DFT (PBE) gives cobalt metastannate (CoSnO₃) in R3̄, #148 an atomic volume of 11.7 Å³ per atom. DFT (PBE) predicts that InMn₂Tm₂ in P4/mbm, #127 has an atomic volume of 21.1 Å³ per atom. MS2 gives Nb₃Ti₄ZrN₈ in R3m, #160 a density of states N(E) averaged over approximately EF ± 0.4 eV of 0.402 states/eV per atom. DFT (PBE) predicts that Al₂CuCo in P4/mmm, #123 (at p = 5 GPa) has a density of states N(E) averaged over approximately EF ± 0.2 eV of 0.381 states/eV per atom, an average Fermi velocity of 5.539 10⁵ m/s, a spin polarization around the Fermi energy of 2.23 % and a maximum atom-resolved spin moment of 0.473 Bohr magnetons. revPBE+D3(BJ) gives ordered Cd₀.₅Zn₀.₅Ga₂O₄ in F4̄3m, #216 (+3% uniaxial strain parallel to [001]) a computed energy gap of 2.10 eV. DFT (r2SCAN) gives SnPb₅S₄Se₂ in C2/m, #12 (+3% uniaxial strain parallel to [010]) an electron effective mass of 0.16 m0. GW (G₀W₀@PBE) gives ordered AlP₀.₅As₀.₅ in P4̄m2, #115 a computed lowest direct bandgap of 2.119 eV. DFT (r2SCAN) gives half-Heusler SnPdHf a compression modulus of 136 GPa. DFT-LDA predicts that ordered W₀.₅Mo₀.₅TaS₄ in P3m1, #156 ((0001)-plane biaxial strain: -1.5%) has a density of states N(E) averaged over approximately EF ± 0.4 eV of 0.319 states/eV per atom. DFT (r2SCAN) predicts that Li₅PS₄Cl₂ in Amm2, #38 has an atomic volume of 18.4 Å³ per atom. DFT (PBE) gives a 2D slab of ordered In₀.₅Ga₀.₅S (isotropic in-plane strain of -2%) an electron effective mass of 0.23 m0. Stillinger-Weber (force field) gives ordered ZnS₀.₂₅Se₀.₇₅ in Cm, #8 (Cm ordered phase, 46% dissimilar pairs) an atomic volume of 22.1 Å³ per atom. rVV10 gives NbWMo2S8 in P-6m2 a formation energy of -0.98 eV atom⁻¹. PBEsol+U predicts that HfLi₈O₆ in R3̄, #148 (at p = 9 GPa) has an atomic volume of 8.2 Å³ per atom. DFT (r2SCAN) predicts that Al₂LuLaO₆ in I4̄2m, #121 ((001)-plane biaxial strain: +2%) has a lattice strain Δd/d0 of the (001) planes of -1.427 %. AM05 gives Ta₃Ge₂Si in P3̄m1, #164 a density of states N(E) averaged over approximately EF ± 0.2 eV of 0.649 states/eV per atom. GLLB-SC predicts that alpha-sodium aluminate in R3̄m, #166 (under biaxial strain of +2.4% in the (0001) plane, other dimensions fixed) (remark: doubtful) has a harmonic mean of the directional hole effective masses of 3.099 m0. PBE+U predicts that terbium chromite (TbCrO₃) in Pnma, #62 has a formation energy of -3.22 eV atom⁻¹. PBE+D3(BJ) gives CuAsBr4 in C2/m (at 0.5 GPa) an atomic volume of 25.3 Å³ per atom. DFT (PBEsol) gives osmium diantimonide (OsSb₂) in Pnnm, #58 (+1% uniaxial strain parallel to [100]) a min. optical phonon freq. at Γ (imag. as negative) of 92.03 cm-1. PET-OMAD-S (machine-learned potential) gives ZnCd₂Se₃ in P3m1, #156 ((112̄0)-plane biaxial strain: -1.5%) an atomic volume of 25.8 Å³ per atom. DFT (PBEsol) predicts that SnTi₂PbO₆ in P4/mmm, #123 has a harmonic mean of the directional hole effective masses of 0.386 m0, a G_VRH of 95.64 GPa, a VRH-averaged elastic modulus E of 245.9 GPa, a second-order elastic constant C11 of 318.7 GPa and a second-order elastic constant C12 of 127.3 GPa. DFT (PBEsol) predicts that ordered Cs₀.₅Na₀.₅PbF₃ in R3, #146 has a computed lowest direct bandgap of 4.068 eV. DFT (PBE) predicts that corundum-type In2O3 in R-3c has an atomic volume of 13.2 Å³ per atom. Experiment gives it a volume of 12.61 Å³/atom (diffraction). CHGNet 0.3.0 (machine-learned potential) predicts that InAl3NAs3 in Cm (+2% biaxial strain in the (001) plane) has an atomic volume of 21.4 Å³ per atom. rev-vdW-DF2 gives ordered W₀.₅Mo₀.₅O₃ in P2₁/m, #11 (-1.6% uniaxial strain parallel to [010]) an atomic volume of 12.8 Å³ per atom. DFT-LDA predicts that Ni₃CdO₄ in Pm3̄m, #221 has a density of states N(E) averaged over approximately EF ± 0.2 eV of 0.835 states/eV per atom. HSE06@PBE gives hexagonal tungsten(VI) oxide in P6/mmm, #191 a computed energy gap of 2.21 eV. As measured, WO3 (hexagonal, P6/mmm) has an optical gap of 3.17 eV (nanostructure, hydrothermal nanosheet film grown with 20% ethanol, UV-Vis Tauc plot). optB88-vdW predicts that titanium dioxide(B) in C2/m, #12 ((010)-plane biaxial strain: -1.2%) has a computed lowest direct bandgap of 2.936 eV. In experiments on unstrained TiO2 (anatase, I41/amd), the smallest direct gap is 3.98 eV (experiment quoted from earlier work). DFT (r2SCAN) predicts that gallium phosphate (GaPO₄) in I4̄, #82 has a calculated density of 3.049 g/cm^3, a mean nearest-neighbour distance of 1.580 angstrom, a unit-cell parameter a of 4.914 angstrom, a lattice parameter c of 7.431 angstrom and an average nearest-neighbor distance at the 4-coordinate Ga site of 1.826 angstrom. Measurements on GaPO4 (α-quartz homeotype, P3121) find a density of 3.57 g/cm³ (single crystal, 298 K). DFT (PBE) predicts that Pb2SnHfO6 in R3m (-4.5% uniaxial strain along [11-20]) has an electron effective mass of 0.35 m0. EAM (force field) gives Ni₂Pt₇Co₃Fe₂ in P4mm, #99 an atomic volume of 12.8 Å³ per atom.